{"compound": "Zn8Te7Se", "space_group": "F-43m, cubic", "method": "r²SCAN+rVV10", "cell volume per atom [Å^3/atom]": 27.4}
{"compound": "NiCu8", "space_group": "I4/mmm, tetragonal", "method": "r2SCAN", "cell volume per atom [Å^3/atom]": 11.3}
{"compound": "SrAcRh", "space_group": "Pnma", "method": "r2SCAN", "cell volume per atom [Å^3/atom]": 31.5}
{"compound": "MgMnF5", "space_group": "P-1, triclinic", "method": "r²SCAN+rVV10", "cell volume per atom [Å^3/atom]": 12.2}
{"compound": "Sr2Rh2Sb", "space_group": "C2/c, monoclinic", "method": "r²SCAN+rVV10", "cell volume per atom [Å^3/atom]": 23.9}
{"compound": "Ba2Nb2O7", "space_group": "Cmc21", "method": "HSE06", "cell volume per atom [Å^3/atom]": 15.1}
{"compound": "SrPbCdO4", "space_group": "P2/m, monoclinic", "method": "HSE06", "cell volume per atom [Å^3/atom]": 14.4}
{"compound": "Heusler Ru2VSi", "method": "r2SCAN", "cell volume per atom [Å^3/atom]": 12.8}
{"compound": "Pt5Cu4", "space_group": "I4/mmm, tetragonal", "method": "r2SCAN", "cell volume per atom [Å^3/atom]": 13.8}
{"compound": "orthorhombic LaInO3", "space_group": "Pnma, orthorhombic", "lab value": "volume = 13.97 Å³/atom (295 K, diffraction)", "method": "r2SCAN", "cell volume per atom [Å^3/atom]": 14.1}
{"compound": "Li4Mn2Si3O10", "space_group": "C2/c", "method": "r²SCAN+U", "cell volume per atom [Å^3/atom]": 11.0}
{"compound": "HgBeTe2", "space_group": "I-42d, tetragonal", "method": "r²SCAN+rVV10", "cell volume per atom [Å^3/atom]": 27.8}
{"compound": "Gd2Hg", "space_group": "I4/mmm", "method": "r²SCAN+rVV10", "cell volume per atom [Å^3/atom]": 28.0}
{"compound": "Hf3Al4C6", "space_group": "R-3m, rhombohedral", "method": "r2SCAN", "cell volume per atom [Å^3/atom]": 11.9}
{"compound": "BaCu2Sb2", "space_group": "I4/mmm, tetragonal", "method": "r2SCAN", "cell volume per atom [Å^3/atom]": 23.8}
{"compound": "Sn3Te4", "space_group": "R-3m, rhombohedral", "method": "optB86b-vdW", "cell volume per atom [Å^3/atom]": 32.0}
{"compound": "Ag2AuBr6", "space_group": "P-1", "method": "r²SCAN+rVV10", "cell volume per atom [Å^3/atom]": 29.4}
{"compound": "PbMg3Cd8Zn4Te16", "space_group": "I-4, tetragonal", "method": "HSEsol", "cell volume per atom [Å^3/atom]": 32.9}
{"compound": "V15WC8", "space_group": "Cm, monoclinic", "method": "r2SCAN", "cell volume per atom [Å^3/atom]": 10.9}
{"compound": "Mg2Ir3Si", "space_group": "R-3m", "method": "r2SCAN", "cell volume per atom [Å^3/atom]": 15.5}
{"compound": "CaMo2O4", "space_group": "I-4m2", "method": "r2SCAN", "cell volume per atom [Å^3/atom]": 11.7}
{"compound": "Fe3Pd4", "space_group": "C2/m, monoclinic", "method": "r2SCAN", "cell volume per atom [Å^3/atom]": 13.9}
{"compound": "Zr4CN", "space_group": "Imma, orthorhombic", "method": "PBEsol", "cell volume per atom [Å^3/atom]": 16.4}
{"compound": "CrTeSe4", "space_group": "P2/c", "method": "r²SCAN+rVV10", "cell volume per atom [Å^3/atom]": 24.0}
{"compound": "TiVGaC", "space_group": "P6_3mc, hexagonal", "method": "r2SCAN", "cell volume per atom [Å^3/atom]": 12.6}
{"compound": "CaHgO2", "space_group": "R-3m, rhombohedral", "method": "HSEsol", "cell volume per atom [Å^3/atom]": 16.8}
{"compound": "ScMgIn", "space_group": "P-62m, hexagonal", "method": "r2SCAN", "cell volume per atom [Å^3/atom]": 22.8}
{"compound": "Ta2S", "space_group": "Pbcm", "lab value": "volume = 17.35 Å³/atom (diffraction)", "method": "LDA", "cell volume per atom [Å^3/atom]": 16.8}
{"compound": "dolomite-type MgCd(CO3)2", "space_group": "R-3, rhombohedral", "lab value": "volume = 10.30 Å³/atom (diffraction)", "method": "r²SCAN+rVV10", "cell volume per atom [Å^3/atom]": 10.2}
{"compound": "CdAlSbS", "space_group": "Pca2_1, orthorhombic", "method": "r²SCAN+rVV10", "cell volume per atom [Å^3/atom]": 26.7}
{"compound": "Hf2ZrC3", "space_group": "P-3m1, trigonal", "method": "r2SCAN", "cell volume per atom [Å^3/atom]": 12.7}
{"compound": "Zn2SnGeN4", "space_group": "Pmn2_1, orthorhombic", "method": "r²SCAN+rVV10", "cell volume per atom [Å^3/atom]": 12.3}